compound  space group  theory  result  measured
Ni4IrPt5  P4/mmm  r2SCAN  permittivity at 633 nm (ε1) -19; permittivity at 633 nm (ε2) 24  -
GaBr3  P21/c  r²SCAN+rVV10  volume 32 Å³/atom  volume = 32.76 Å³/atom (diffraction)
WFeB  Pnma  r2SCAN  elastic constant (C11) 514 GPa; elastic constant (C12) 251 GPa; elastic constant (C13) 154 GPa; elastic constant (C22) 456 GPa; elastic constant (C23) 178 GPa; elastic constant (C33) 450 GPa  -
strontium-intercalated graphite (SrC6)  -  r2SCAN  absorption of a small sphere in water (400 to 700 nm) 62 μm²/μm³; absorption of a small sphere in water (700 to 1350 nm) 10 μm²/μm³  -
Mn4CrTe8  C2/m  r²SCAN+rVV10  volume 26 Å³/atom  -
BaAuScSe3  Cmcm  r²SCAN+rVV10  calculated least direct gap 1.22 eV; calculated band gap with spin-orbit coupling 1.04 eV  -
Cu2NiAsO6  C2/c  HSE06  calculated band gap 2.4 eV  -
LaNiP  P63/mmc  r2SCAN  states at the Fermi level 0.50 per eV per atom  -
Al2SnOCl6  P21/c  HSE06  calculated band gap 4.9 eV  -
Ca6Pb2N  Fm-3m  r2SCAN  interband ε2 (0.5 eV) 5.2; interband ε2 (0.75 eV) 5.5; interband ε2 (1 eV) 6.2; interband ε2 (1.25 eV) 6.8; interband ε2 (1.5 eV) 10; interband ε2 (2 eV) 19  -
Ag3NpF8  I4/mmm  r²SCAN+U  permittivity at 633 nm (ε1) 2.4; permittivity at 633 nm (ε2) 0.04  -
Mn6Si2B  P-62m  r2SCAN  reflectance (450 nm) 46 %; reflectance (550 nm) 51 %; reflectance (633 nm) 53 %; reflectance (650 nm) 53 %  -
NOBr  P21/c  r²SCAN+rVV10  formation energy 0.1 eV/atom  -
Rh6PdPt  C2/m  r2SCAN  plasma frequency 6.48 eV; rms Fermi velocity 4.03 ×10⁵ m/s; resistivity times mean free path 5.26 ×10⁻¹⁶ Ω m²; lowest plasma frequency 6.22 eV; highest plasma frequency 6.67 eV; resistivity times mean free path along best axis 4.99 ×10⁻¹⁶ Ω m²  -
Y2AgAl  Fm-3m  r2SCAN  permittivity at 633 nm (ε1) -1.6; permittivity at 633 nm (ε2) 15  -
CoRh5Ir2  I4/mmm  r2SCAN  volume 14 Å³/atom  -